First-principles data

Mg2 S1 Se3 Zn2 (space group P3m1), uniaxial [11-20] strain of -2% / DFT-PBEsol / volume 23.2 Å³ per atom
Mo1 Ta1 (space group Fd-3m) / DFT-PBEsol / volume 16.3 Å³ per atom
Ca2 O3 Sr1 (space group Immm) / r2SCAN+D4 / volume 15.7 Å³ per atom
GeSi3C6 (space group Cm), at 10 GPa / GFN1-xTB (tight binding) (remark: doubtful: it relaxed to a cell whose proportions differ from the given one's by over 8%) / volume 10.0 Å³ per atom
Cd1 Se3 Sr2 (space group Immm) / DFT-r2SCAN / volume 28.2 Å³ per atom
Cu1 La1 O2 (space group P6<sub>3</sub>/mmc) / SevenNet-0 (machine-learned potential) / volume 18.3 Å³ per atom [expt.: Cu1 La1 O2 (R-3m): volume = 18.10 Å³/atom (diffraction)]
Cd1 Mg1 S3 Zn1 (space group P3m1) / MACE-MPA-0 (machine-learned potential) / volume 23.2 Å³ per atom
Ge2 Pd1 Pt1 S4 Se2 (space group Cm) / optB88-vdW / volume 23.1 Å³ per atom
As4 Mo1 Ta2 W1 (space group Amm2) / DFT-r2SCAN / volume 16.7 Å³ per atom
PdPtNi2GeSi (space group P4mm) / SG4 / volume 12.9 Å³ per atom
Al3 Pd2 Sn1 (space group Pn-3m) / PET-OMat-S (machine-learned potential) / volume 19.0 Å³ per atom
B2 Sc1 Ta1 (space group Amm2) / DFT-r2SCAN / volume 12.1 Å³ per atom
As3 Mn2 P5 (space group P1) / DFT-r2SCAN / volume 15.8 Å³ per atom
Ag1 In1 Ni2 (space group P6<sub>3</sub>/mmc) / OFR2 / volume 14.9 Å³ per atom
Ni5 Pt1 (space group P-6m2), +0.75% (0001) biaxial strain / DFT-HSE06 (remark: doubtful) / volume 12.6 Å³ per atom
Al2Ga2SbAs3 (space group Pmm2) / MACE-MPA-0+D3(BJ) (machine-learned potential) / volume 24.1 Å³ per atom
La4 Ni1 Pt3 Si4 (space group C2) / vdW-DF3-opt2 / volume 21.5 Å³ per atom
La3 O6 Y1 (space group Cm) / DFT-r2SCAN / volume 15.7 Å³ per atom
Rh1 Te1 Y1 (space group F-43m) / DFT-r2SCAN / volume 22.9 Å³ per atom
Ca1 Li1 P1 (space group P6<sub>3</sub>/mmc) / TPSS / volume 19.2 Å³ per atom
Hf3InN (space group Pm-3m) / HISS / volume 17.6 Å³ per atom
C1 N3 Ti4 (space group P-3m1) / r2SCAN+SOC / volume 9.7 Å³ per atom
zirconium monophosphide (space group R3m) / PET-OMat-S (machine-learned potential) / volume 18.7 Å³ per atom [expt.: ZrP (Fm-3m): volume = 18.30 Å³/atom (diffraction)]
Au1 V2 (space group C2/m) / r2SCAN+SOC / volume 14.5 Å³ per atom
Al2 Ga2 N3 Sb1 (space group P3m1), at 5 gigapascals / DFT (LDA) / volume 13.5 Å³ per atom
Pt1 Rh1 Sc2 (space group P4/mmm) / DFT-r2SCAN / volume 17.1 Å³ per atom
Cd3 Se4 Zn1 (space group P-43m) / DFT-r2SCAN / volume 27.2 Å³ per atom
Ge2 Si1 Sn1 (space group Pm), uniaxial [010] strain of +2% / DFT-r2SCAN / volume 25.3 Å³ per atom
Ge1 Mn2 Pd1 (space group P4/mmm) / DFT-r2SCAN / volume 15.1 Å³ per atom
Cd2 Cu1 (space group Fm-3m) / DFT-r2SCAN / volume 20.0 Å³ per atom
S2 Se4 Sn2 Ti1 (space group P-3m1) / r2SCAN+D3(BJ) / volume 23.9 Å³ per atom
Rb2NaAgTiSe4 (space group C222) / DFT (LDA) / volume 28.8 Å³ per atom